Calculated properties

[PET-MAD-S 1.6 (machine-learned potential)] Ga4Sb3Bi (P-4m2), P substituting for Sb (site 2 of 2), 1 in 12: substitutional energy = -0.09 eV
[GGA-PBEsol] Zn5SSe3Te (Imm2): harmonic average of the effective mass of holes over crystal directions = 0.243 m₀, polycrystalline shear modulus in the Voigt-Reuss-Hill approximation = 28.45 GPa, Hill-averaged Young's modulus = 74.41 GPa
[GGA-PBE] Al2 Co1 Cu1 (P4/mmm): lattice constant a = 2.887 Å, lattice parameter c = 5.996 Å, volumetric mass density = 5.863 g/cm^3, average distance from each atom to its closest neighbor = 2.505 Å, shortest interatomic contact = 2.475 Å
[HSE06@PBE] zinc-blende BP, (110) face, 6.4 Å thin film: computed E_gap = 1.46 eV [lab value: bulk BP (F-43m): band gap 2.1 eV (indirect)]
[r²SCAN] As2 Ca1 Co2 (I4/mmm): electronic DOS in a window of about ±0.4 eV centered on the Fermi energy = 0.510 states/eV per atom, spin polarization near the Fermi level = 5.14 %, maximum local spin moment = 0.850 μ_B [lab value: ordered moment 0.37 μB (for Co, 10 K, saturation magnetisation)]
[GGA-PBEsol] Au1 Ni1 (C2/m), (001) face, 12.9 Å thin film: electronic DOS in a window of about ±0.2 eV centered on the Fermi energy = 1.264 states/eV per atom, spin polarization near the Fermi level = -65.12 %, maximum local spin moment = 0.575 μ_B
[r²SCAN] hcp Cd: average volume per atom = 21.9 Å3/atom [lab value: volume 21.59 Å³/atom (diffraction)]
[LDA] Al2 Mg1 (P-3m1), (0001) face, 21.5 Å thin film: electronic DOS in a window of about ±0.2 eV centered on the Fermi energy = 0.428 states/eV per atom
[vdW-DF-cx] CsYHgSe3 (Cmcm): E_f = -1.44 eV/atom
[r²SCAN] Ag2 S1 (Cmcm), (100) face, 9.3 Å thin film (remark: doubtful: it includes the strain energy of another functional's geometry): surface energy γ = 0.34 J/m²
[GGA-PBEsol] corundum-type In2O3 (R-3c), (0001) surface, 7.3 Å film: conduction band minimum below the vacuum level = 5.11 eV [lab value: In2O3 (Ia-3): electron affinity 4.45 eV]
[LAK] Al4 Cu1 Pt1 (R-3m), Sn_Al (10-fold site), 1 in every 16 substituted (remark: doubtful: it includes the strain energy of another functional's geometry): substitutional energy = 0.67 eV